Simulation summary

When CsICl2(11-20) surface in R-3m, rhombohedral (12.0 Å slab) is calculated with LDA, the surface energy is 0.1 J/m2.
When the (111) surface of C in Fd-3m (10.3 Å film, hydrogen-capped) is calculated with PBE, the electron affinity is 0.8 eV.
When a neutral Al vacancy (next to 10 Al and 2 Mg) in MgAl3 in Cmmm (32-atom cell) is calculated with PBE (remark: doubtful), the density of states within about 0.4 eV of the Fermi level is 0.371 states/eV per atom.
We ran PBEsol on orthorhombic InS(010) surface (21.4 Å slab) and found that its mean distance to the nearest neighbour is 2.546 Å, its distance between the film's outermost nuclei is 18.66 Å and its shortest distance between two atoms is 2.523 Å.
When ilmenite LiNbO3(0001) surface (14.2 Å slab) is calculated with optB88-vdW, the surface energy is 0.5 J/m2.
When Li4RhH4 (I4/m) is measured, a = 6.36 Å (single crystal, single-crystal X-ray precession photographs). We ran PBEsol on Li4RhH4 (lithium rhodium hydride) in I4/m, tetragonal and found that its lattice constant a is 6.231 Å and its lattice constant c is 4.025 Å.
We ran PBE on MoCoB (molybdenum cobalt boride) in P-62m, hexagonal and found that its density of states within about 0.4 eV of the Fermi level is 0.820 states/eV per atom, its spin polarisation near the Fermi level is -5.72 % and its largest spin moment on one atom is 0.191 μB.
We ran r2SCAN+rVV10 on IrCoGeSi(100) surface in P21, monoclinic (13.8 Å slab) and found that its density of states within about 0.2 eV of the Fermi level is 0.600 states/eV per atom.